First-principles data

According to r²SCAN, CaCu₂S₂ (space group No. 164) has a r2SCAN electronic dielectric constant of 7.29. According to PBE, Ba2CaBr6 (space group Fm-3m) has a net magnetic moment μ of 0.00 Bohr magnetons per atom. At the r²SCAN+rVV10 level, CrI₂ (space group No. 141) shows a crystal density of 5.13 g/cm³, a formation energy ΔE_cp relative to the most competing phases of -17 meV atom⁻¹ and a cohesive energy of 2.81 eV per atom. Experiment gives CrI2 (phase not stated) a density of 5.1 g/cm³ (298 K) and a cohesive energy of 2.65 eV per atom (heats of formation). At the r²SCAN level, K2Ag(CN)2 (space group I4/mmm) shows a net magnetic moment μ of 0.00 Bohr magnetons per atom. At the r²SCAN level, Rb₂KTaSe₄ (space group No. 70) shows a net magnetic moment μ of 0.00 Bohr magnetons per atom. According to r²SCAN+U+rVV10, serpentine Co₃Si₂O₅(OH)₄ (space group No. 157) (remark: the magnetic order is undecided) has a net magnetic moment μ of 0.50 Bohr magnetons per atom. According to r²SCAN, CaLu2ZrN4 (space group Fmm2) has an average volume per atom of 13.3 Å³ per atom. At the r²SCAN level, La2NiAlI (space group P-6m2) shows a calculated band gap E_g of 0.15 eV. At the vdW-DF3-opt2 level, PdSeS (space group No. 14) shows an energy cost of exfoliation per unit area (ΔE_exf) of 27.3 meV/Å^2. According to r²SCAN0, Fr₂NaLaCl₆ (space group No. 146) has an average volume per atom of 37.9 Å³ per atom. At the r²SCAN level, Na₃Co₂AlO₆ (space group No. 164) shows an average volume per atom of 9.3 Å³ per atom. At the PBE level, Pt₅Ga₂ (space group No. 12) shows a calculated band gap E_g of 0.00 eV. At the r²SCAN level, NaPt₂RhO₆ (space group No. 146) shows a modulus of elasticity in shear of 31 GPa and a Young's modulus (Y) of 80 GPa. According to r²SCAN, kesterite-type Cu₂ZnSnSe₄ has a modulus of elasticity in shear of 27 GPa and a Young's modulus (Y) of 71 GPa. According to PBE, Ba₆Fe₃Ge₅Te₅ (space group No. 166) has a calculated band gap E_g of 0.00 eV. According to r²SCAN, La₂InSn₂ (space group No. 127) has an average volume per atom of 30.5 Å³ per atom. According to r²SCAN+rVV10, Mg(O₂)₂ (space group No. 139) has a crystal density of 2.95 g/cm³, a formation energy ΔE_cp relative to the most competing phases of 317 meV atom⁻¹, a cohesive energy of 3.58 eV per atom and a N(E_F) of 0.20 per eV per atom. According to r²SCAN+U, BaMnO₂ (space group No. 15) has a ΔH_f of -2.40 eV per atom. At the r²SCAN level, parkerite-type Ni₃Bi₂Se₂ shows a crystal density of 9.15 g/cm³, a formation energy ΔE_cp relative to the most competing phases of -23 meV atom⁻¹, a cohesive energy of 3.60 eV per atom and a N(E_F) of 0.31 per eV per atom. Experimentally, it has a density of 9.21 g/cm³ (Bi2Ni3S2 type (parkerite), single crystal, X-ray density, X-ray diffraction). At the r²SCAN+U level, Mn₃VO₆ (space group No. 206) shows a ΔH_f of -2.17 eV per atom. According to HSE06, CsSbF₆ (space group No. 186) has an average volume per atom of 26.3 Å³ per atom. As measured, CsSbF6 (R-3) has a volume of 18.62 Å³/atom (diffraction). According to r²SCAN, Ba₃Zn₂Ga₄ (space group No. 189) has a net magnetic moment μ of 0.03 Bohr magnetons per atom. At the r²SCAN+rVV10 level, CaIn₂O₄ (space group No. 227) shows a net magnetic moment μ of 0.00 Bohr magnetons per atom. According to PBEsol, Rb₂SrWO₅ (space group No. 63) has an average volume per atom of 17.6 Å³ per atom.